Cs2SeBr6 [Fm-3m], -1% biaxial strain in the (001) plane / GGA-PBEsol (remark: without LO-TO splitting) / top zone-centre optical mode: 218 cm^-1
GaBCO, freestanding sheet / DFT-LDA (remark: without LO-TO splitting) / top zone-centre optical mode: 1019 cm^-1
trigonal tantalum molybdenum nitride TaMo2N3 [P-3m1] / PET-MAD-S 1.6 (machine-learned potential) (remark: without LO-TO splitting) / top zone-centre optical mode: 529 cm^-1
tetragonal lead aluminum niobium oxide Pb2AlNbO6 [P4/mmm] / GGA-PBE (remark: without LO-TO splitting) / top zone-centre optical mode: 682 cm^-1
indium nitride InN, biaxially strained by +0.5% in the (11-20) plane / GGA-PBEsol (remark: without LO-TO splitting) / top zone-centre optical mode: 557 cm^-1; vs experiment: InN (F-43m): highest zone-centre phonon = 457 cm⁻¹ (film, Raman scattering)
Sc2CS [P3m1] / PET-OMat-S (machine-learned potential) (remark: without LO-TO splitting) / top zone-centre optical mode: 640 cm^-1
hexagonal ordered In0.5Ga0.5S [P-6m2] / PBE+D3 (remark: without LO-TO splitting) / top zone-centre optical mode: 343 cm^-1
orthorhombic cesium oxide CsO [Immm], pressure: 1 GPa / PET-MAD-S 1.6 (machine-learned potential) (remark: without LO-TO splitting) / top zone-centre optical mode: 841 cm^-1; vs experiment: CsO (Immm) at ambient pressure: highest zone-centre phonon = 742 cm⁻¹ (by Raman scattering)
hexagonal ordered Hf0.5Ti0.5N [P-6m2] / PET-MAD-S 1.6 (machine-learned potential) (remark: without LO-TO splitting) / top zone-centre optical mode: 680 cm^-1
zinc-blende MgSe [F-43m] / r²SCAN (remark: without LO-TO splitting) / top zone-centre optical mode: 274 cm^-1
rhombohedral lithium tantalum niobium oxide Li2TaNbO6 [R-3] / SevenNet-l3i5+D3(BJ) (machine-learned potential) (remark: without LO-TO splitting) / top zone-centre optical mode: 876 cm^-1
trigonal ordered In0.5Ga0.5P [P3m1], biaxially strained by +3% in the (0001) plane / GFN1-xTB (tight binding) (remark: without LO-TO splitting) / top zone-centre optical mode: 356 cm^-1; vs experiment: unstrained In0.5Ga0.5P (alloy, F-43m): highest zone-centre phonon = 372 cm⁻¹ (infrared transmission)
orthorhombic BN [Fmm2], -1% [001] uniaxial strain / GFN1-xTB (tight binding) (remark: without LO-TO splitting) / top zone-centre optical mode: 1284 cm^-1; vs experiment: unstrained BN (hexagonal, AA' stacking, P63/mmc): highest zone-centre phonon = 1367 cm⁻¹ (infrared spectroscopy)
gallium antimonide GaSb / RPBE+D3 (remark: without LO-TO splitting) / top zone-centre optical mode: 216 cm^-1; vs experiment: highest zone-centre phonon = 225.6 cm⁻¹ (zinc blende, Raman scattering)
orthorhombic ordered TiSi0.5Ge0.5 [Pmmm], +2.4% biaxial strain in (100), no Poisson relaxation / GGA-PBE (remark: without LO-TO splitting) / top zone-centre optical mode: 333 cm^-1
monoclinic In2GeSiO7 [Cm] / MACE-MPA-0 (machine-learned potential) (remark: without LO-TO splitting) / top zone-centre optical mode: 1009 cm^-1
Ga2Al4NSb5 [P3m1] / PET-OMAD-S (machine-learned potential) (remark: without LO-TO splitting) / top zone-centre optical mode: 700 cm^-1
ZrO2 [P42/nmc], +1.2% biaxial strain in the (001) plane / GGA-PBEsol (remark: without LO-TO splitting) / top zone-centre optical mode: 634 cm^-1; vs experiment: unstrained ZrO2 (tetragonal, P42/nmc): highest zone-centre phonon = 648 cm⁻¹ (powder, Raman spectroscopy)
cubic magnesium silver selenide Mg3Ag2Se4 [P-43m] / LAK (remark: without LO-TO splitting) / top zone-centre optical mode: 274 cm^-1
PbSnO2 [P4mm] / rev-vdW-DF2 (remark: without LO-TO splitting) / top zone-centre optical mode: 425 cm^-1
monoclinic ordered In0.75Ga0.25Te [Pm] / PBE+D3(BJ) (remark: without LO-TO splitting) / top zone-centre optical mode: 234 cm^-1
TaW5N6 [Pm] / PET-OMat-S (machine-learned potential) (remark: without LO-TO splitting) / top zone-centre optical mode: 586 cm^-1
tetragonal AlIn2P2Sb [I-4m2], biaxially strained by +0.75% in the (001) plane / PET-MAD-S 1.6 (machine-learned potential) (remark: without LO-TO splitting) / top zone-centre optical mode: 378 cm^-1
Cd2TeSe [P-4m2] / GGA-PBE (remark: without LO-TO splitting) / top zone-centre optical mode: 155 cm^-1
tetragonal lead niobium tin oxide Pb2NbSnO6 [P4/mmm] / MACE-MPA-0 (machine-learned potential) (remark: without LO-TO splitting) / top zone-centre optical mode: 587 cm^-1
beta-tridymite SiO2, under uniaxial strain of +1.6% in the [0001] direction, other dimensions fixed / non-SCC DFTB (tight binding) (remark: without LO-TO splitting) / top zone-centre optical mode: 1250 cm^-1; vs experiment: unstrained SiO2 (P42/mnm): highest zone-centre phonon = 966.2 cm⁻¹ (Raman)
monoclinic HfGeO4 [P2/c] / SevenNet-l3i5+D3(BJ) (machine-learned potential) (remark: without LO-TO splitting) / top zone-centre optical mode: 833 cm^-1
trigonal CaH2O2 [P-3m1], biaxially strained by +4.5% in the (0001) plane / PBE+D3(BJ) (remark: without LO-TO splitting) / top zone-centre optical mode: 3710 cm^-1; vs experiment: unstrained CaH2O2 (brucite type, P-3m1): highest zone-centre phonon = 3645 cm⁻¹ (powder, infrared spectroscopy)
rhombohedral indium scandium oxide InScO3 [R3c] / MACE-MPA-0 (machine-learned potential) (remark: without LO-TO splitting) / top zone-centre optical mode: 606 cm^-1
tetragonal niobium phosphide NbP [I4_1md] / GGA-PBE (remark: without LO-TO splitting) / top zone-centre optical mode: 385 cm^-1; vs experiment: highest zone-centre phonon = 389.2 cm⁻¹ (non-centrosymmetric body-centred tetragonal (NbAs type), single crystal, 300 K, polarized micro-Raman)
marcasite-type RuSb2 [Pnnm], biaxially strained by -1.5% in the (100) plane / PET-OMat-S (machine-learned potential) (remark: without LO-TO splitting) / top zone-centre optical mode: 240 cm^-1
hexagonal mercury sulfide HgS [P6_3mc] / Stillinger-Weber (force field) (remark: without LO-TO splitting) / top zone-centre optical mode: 349 cm^-1; vs experiment: HgS (P3121): highest zone-centre phonon = 342 cm⁻¹ (Raman and infrared spectroscopy)